1. GeBi<sub>2</sub>Te<sub>4</sub>, sheet: DFT-PBE lowest optical-branch frequency at the BZ center (negative for an imaginary mode) 26.37 cm⁻¹
2. CoCu in P-6m2: DFT-PBEsol net spin moment 0.77 μB per atom
3. FeCoPdNi in Pmmm, +2.4% shear strain between [001] and [100]: DFT-PBEsol net spin moment 1.38 μB per atom; vs lab value: unstrained FeCoPdNi (alloy, Fm-3m): saturation moment per atom 1.453 μB (50 K, isothermal magnetization)
4. Sc<sub>2</sub>BiAlO<sub>6</sub> in R3: MACE-MPA-0 (machine-learned potential) lowest optical-branch frequency at the BZ center (negative for an imaginary mode) 108.2 cm⁻¹
5. L12 La<sub>3</sub>In: rVV10 bulk modulus K 39 GPa
6. Cs<sub>2</sub>MnTe<sub>2</sub> in Ibam, uniaxial [010] strain of -1.5%: DFT-HSE06 net spin moment 1.00 μB per atom
7. H<sub>12</sub>CuSnN<sub>2</sub>O<sub>6</sub> in P-1: rev-vdW-DF2 net spin moment 0.05 μB per atom
8. rosiaite-type strontium metaantimonate: DFT-PBE (remark: without LO-TO splitting) highest optical phonon frequency at Γ 629 cm⁻¹
9. silica (SiO<sub>2</sub>) in P6<sub>2</sub>22, uniaxial [1-100] strain of +0.5%: BKS (force field) E<sub>strained</sub> − E<sub>unstrained</sub> 0.145 meV per atom, applied uniaxial stress (σ > 0 for tension) 0.678 GPa
10. CsSbNb2O7 in P4/mmm: DFT-PBEsol conduction-band effective mass 0.53 m_e
11. ordered MoS<sub>1.5</sub>Te<sub>0.5</sub> in P3m1: PET-OMat-S+D3(BJ) (machine-learned potential) volume per atom 18.9 A^3/atom
12. PtInPb in Imma: PET-OMat-S (machine-learned potential) bulk modulus K 74 GPa
13. chromium thiophosphate (CrPS<sub>4</sub>) in C2/m: DFT (LDA) maximum local spin moment 3.026 Bohr magnetons; vs lab value: ordered moment 2.8 μB (for Cr, give or take 0.1, at 3 K, by neutron diffraction, on a powder)
14. Fe<sub>5</sub>Co<sub>2</sub>Pd<sub>2</sub>Ni in Amm2, uniaxial [100] strain of +2%: DFT-PBEsol volume per atom 12.0 A^3/atom
15. NiPdSi in F-43m: DFT-PBEsol heat of formation -0.44 eV/atom
16. TaNbW2As8 in Cm, -3% biaxial strain in the (100) plane: DFT-r2SCAN cell parameter a 13.86 Å, cell length b 3.287 Å, c lattice constant 8.950 Å, mass density 10.17 g cm⁻³, mean distance to the closest neighbouring atom 2.526 Å, smallest first-neighbour distance of arsenic 2.388 Å